First-principles data

Compound  Symmetry  Case  lab value  Functional  Result
α-chromia  -  -  C33 362 GPa (single crystal), C44 159 GPa (eskolaite, 298 K)  LAK  elastic stiffness c33 358 GPa; elastic stiffness c44 152 GPa; elastic stiffness c66 117 GPa
CrF3  R-3c  -  ordered moment 3 μB (for Cr, 4.2 K)  LDA  spin moment of chromium 2.22 μ_B
alpha-SnS  Pnma  -  formation enthalpy -0.5182 eV/atom (298 K)  BEEF-vdW, with its ensemble's spread  E_f -0.50 eV/atom
zincblende boron phosphide  -  -  electronic permittivity 8.2 (zinc-blende)  PBE+D3  optical permittivity ε_opt 9.15
half-Heusler HfPdSn  -  -  -  HSEsol  theoretical smallest valence-to-conduction band separation at the same k-point 1.76 eV
joegoldsteinite (manganese thiochromite)  -  -  a = 10.06 Å (spinel)  optB88-vdW  a-axis length 10.038 Å
α′-gallium(III) sulfide  Cc  -  a = 11.121, b = 6.409, c = 7.012 Å (powder, synchrotron X-ray diffraction, on the paper's own axes)  OFR2  a-axis length 11.144 Å; lattice constant b 6.398 Å; c-axis length 7.016 Å; β 121.08 deg
GdNi  Cmcm  -  formation enthalpy -60.6 kJ/mol (powder, direct synthesis calorimetry)  r²SCAN+D3  E_f -0.32 eV/atom
Nb2S11Tl4  P-1  -  -  revTPSS  a-axis length 7.939 Å; lattice constant b 9.017 Å; c-axis length 13.135 Å; angle between the b and c axes 72.96 deg; β 88.96 deg; γ 85.00 deg
potassium fluoride  Fm-3m  -  volume 19.11 Å³/atom (diffraction)  r²SCAN+D4  volume 18.7 Å^3/atom
EuMg2Sb2  P-3m1  -  -  PBE0  theoretical smallest valence-to-conduction band separation at the same k-point 2.51 eV
Ca3LiO6Os  R-3c  -  -  r²SCAN  E_coh 5.52 eV/atom
chalcopyrite zinc germanium arsenide  -  -  -  AM05  elastic stiffness c33 103 GPa; elastic stiffness c44 52.8 GPa; elastic stiffness c66 52.0 GPa
BaCu2GeS4  P3121  -  band gap 2.47 eV (powder)  r²SCANh  theoretical band-gap energy 2.27 eV
ZnSnSb2  I-42d  on the r2SCAN+rVV10 structure  band gap 0.4 eV  G0W0 from r²SCAN  theoretical band-gap energy 0.44 eV
CsCl-type AuEr  -  -  a = 3.527 Å (diffraction)  BEEF-vdW  a-axis length 3.587 Å
chalcopyrite copper aluminum disulfide  -  -  volume 18.57 Å³/atom (diffraction)  revPBE+D3  volume 17.8 Å^3/atom
cesium iodate  R3m  -  a = 6.605 Å  rVV10  a-axis length 6.574 Å; c-axis length 8.101 Å
thallium tetrathiophosphate  Pnma  -  band gap 2.2 eV (from P K emission and absorption edges, error 0.3 eV, X-ray emission and absorption)  r²SCAN  theoretical smallest valence-to-conduction band separation at the same k-point 2.43 eV
P12PrRu4  Im-3  -  bulk modulus 207 GPa (filled skutterudite)  B3LYP  bulk elastic modulus 158 GPa
zinc-blende GaP  F-43m  -  bulk modulus 87.4 GPa (zincblende, EXAFS)  PBE  bulk elastic modulus 77 GPa
rock-salt ScN  Fm-3m  -  volume 10.94 Å³/atom (diffraction)  MACE-MPA-0 (a learned potential that was trained on PBE), at its own relaxed structure and not DFT's  volume 11.5 Å^3/atom
monoclinic tungsten dioxide  P21/c  -  -  B3LYP  magnetic moment per atom 0.00 μB/atom
O8Te3Zr  Ia-3  -  volume 15.06 Å³/atom (293 K, diffraction)  revPBE  volume 17.4 Å^3/atom